| compound | space group | measured | theory | remark | highest Γ-point phonon frequency [cm^-1] |
|---|---|---|---|---|---|
| WIrO4 | Cmmm | - | PET-MAD-S 1.6 (machine-learned potential) | without LO-TO splitting | 730 |
| GeNi2Si | Pmm2 | - | GGA-PBE | without LO-TO splitting | 348 |
| Ge2SiSn3 | P3m1 | - | GGA-PBEsol | without LO-TO splitting | 322 |
| SnGe2STe2 | Cm | - | PET-MAD-S 1.6 (machine-learned potential) | without LO-TO splitting | 223 |
| W3Ge2Si4 | C2/m | - | MACE-MPA-0 (machine-learned potential) | without LO-TO splitting | 378 |
| CGeMn2Y | Cmcm | - | GGA-PBEsol | without LO-TO splitting | 738 |
| TaNbC2 | P-6m2 | - | GGA-PBE | without LO-TO splitting | 673 |
| Bi4S3Te3 | C2/m | - | PET-MAD-S 1.6+D3(BJ) (machine-learned potential) | without LO-TO splitting | 238 |
| Se2SnZn | R3m | - | DFT-LDA | without LO-TO splitting | 250 |
| InMg4Sb | R-3m | - | MACE-MPA-0 (machine-learned potential) | without LO-TO splitting | 213 |
| ClHLi2 | R-3m | - | r²SCAN | without LO-TO splitting | 766 |
| GeSSe3Sn | Pm | - | PET-MAD-S 1.6+D3(BJ) (machine-learned potential) | without LO-TO splitting | 320 |
| Mo2Re | Fmmm | - | vdW-DF-cx | without LO-TO splitting | 244 |
| P2TaV | Imm2 | - | PET-OMat-S (machine-learned potential) | without LO-TO splitting | 384 |
| AlCoNiTi | P4mm | - | MACE-MPA-0 (machine-learned potential) | without LO-TO splitting | 358 |
| C2Ge5Si3 | R3m | - | MACE-MPA-0 (machine-learned potential) | without LO-TO splitting | 554 |
| TiNbCu2 | P2/m | - | SevenNet-l3i5 (machine-learned potential) | without LO-TO splitting | 237 |
| GaNbS2Se2 | Pm | - | PBE+D3(BJ) | without LO-TO splitting | 348 |
| HfMoC | P3m1 | - | GGA-PBE | without LO-TO splitting | 610 |
| Al4Ni3Pt | Cmmm | - | MACE-MPA-0 (machine-learned potential) | without LO-TO splitting | 355 |
| F4FeNi | Cmmm | - | PET-OMat-S (machine-learned potential) | without LO-TO splitting | 491 |
| PdPtSi | I-4m2 | - | GGA-PBE | without LO-TO splitting | 318 |
| Mo2Si6W | C222 | - | PET-OMAD-S+D3(BJ) (machine-learned potential) | without LO-TO splitting | 430 |
| CuZnAl4 | I422 | - | AM05 | without LO-TO splitting | 341 |
| HfTiNi2Sn2 | Pmn21 | - | PET-OMat-S (machine-learned potential) | without LO-TO splitting | 259 |
| Li2ScAg2 | C2/m | - | PET-OMAD-S (machine-learned potential) | without LO-TO splitting | 405 |
| GeNb2S | Imm2 | - | PET-OMat-S (machine-learned potential) | without LO-TO splitting | 341 |
| GeMoSi5W2 | Cm | - | MACE-MPA-0 (machine-learned potential) | without LO-TO splitting | 387 |
| NaAuPb | Fmmm | - | PET-OMAD-S (machine-learned potential) | without LO-TO splitting | 161 |
| AsGaNi2 | Pmc21 | - | PET-OMat-S (machine-learned potential) | without LO-TO splitting | 273 |
| Bi2GeTe4 | R3m | Bi2GeTe4 (R-3m): highest zone-centre phonon = 159.8 cm⁻¹ (single crystal, 4 K, Raman scattering) | rVV10 | without LO-TO splitting | 160 |
| LiPSiZr | P4/nmm | - | DFT-LDA | without LO-TO splitting | 520 |